FeCo2Si (Fm-3m)
functional: GGA-PBEsol
average DOS within approximately ±0.4 eV of the Fermi level: 1.147 states/eV per atom
spin polarisation of the electronic states near the Fermi level: -69.69 %
largest on-site spin moment: 2.656 μB
MCA energy (positive for easy-axis anisotropy): 0.000 meV per atom
MAE density (easy axis if positive): 0.000 MJ/m³
orbital moment of the most magnetic element: 0.066 μB
measured: ordered moment 2.6 μB (L2_1 full Heusler, for Fe, 300 K, XMCD at L2)

thortveitite-type indium disilicate, point defect Ti$_{\mathrm{In}}$, 1 out of 8
functional: GGA-PBEsol
remark: doubtful: the moment doesn't fit the electron count, so bands are partly filled on this k-mesh
total magnetization of the cell: 0.889 μB
largest on-site spin moment: 0.591 μB

Se$_{7}$TaTeZr$_{3}$ (No. 8), point defect Te$_{\mathrm{i}}^{0}$, 36-atom simulation cell
functional: BEEF-vdW
average DOS within approximately ±0.4 eV of the Fermi level: 0.301 states/eV per atom

Mg$_{4}$RbSb$_{3}$ (No. 166), point defect Rb$_{\mathrm{i}}^{0}$, 32 atoms per supercell, pure elements as reference
functional: MACE-MPA-0+D3(BJ) (machine-learned potential)
E$_{form}$: 1.36 eV

As$_{2}$Na$_{3}$SbSr$_{3}$ (No. 189)
functional: r2SCAN meta-GGA
orientationally averaged effective hole mass (harmonic average): 0.376 mₑ

CuGaSe$_{3}$Zn (No. 8), point defect In$_{\mathrm{Zn}}$, 1 out of 6
functional: GGA-PBEsol
ΔE$_{sub}$: 1.20 eV

(110)-oriented Heusler HfPd$_{2}$Sn surface (No. 225), 6.9 Å slab
functional: r2SCAN meta-GGA
average DOS within approximately ±0.2 eV of the Fermi level: 0.671 states/eV per atom

(110)-oriented BiGaGe$_{2}$ surface (No. 122), 4.2 Å slab
functional: HSEsol
workfunction: 4.41 eV

Cl$_{5}$Cs$_{2}$OTa (No. 107), point defect Cu$_{\mathrm{i}}^{0}$, 36-atom simulation cell
functional: r²SCAN+D3(BJ)
calculated width of the largest electronic gap close to E$_{F}$: 2.473 eV
calculated E$_{LUMO}$ − E$_{HOMO}$: 0.000 eV

WIr2Pd (P-6m2), under +0.75% of biaxial strain in the (0001) plane
functional: GGA-PBEsol
length of lattice vector a: 2.775 Å
lattice parameter c: 8.846 Å

ZrNbTe4 (P-3m1)
functional: r²SCAN+D3(BJ)
length of lattice vector a: 3.820 Å
lattice parameter c: 13.57 Å

MoN$_{4}$TaW$_{2}$ (No. 187), point defect O$_{\mathrm{N}}$ (next to 3 Mo and 3 W), 1 out of 16
functional: GGA-PBEsol
ΔE$_{sub}$: -0.37 eV